PET-MAD-S 1.6 (machine-learned potential) run on Ti8Fe6IrPt [I4/mmm], -3% biaxial strain in the (110) plane finished: volume = 13 Å³ per atom
SevenNet-l3i5 (machine-learned potential) run on rutile-type TaO2 finished: volume = 12 Å³ per atom; vs measured: TaO2 (I41/a): volume 11.31 Å³/atom (diffraction)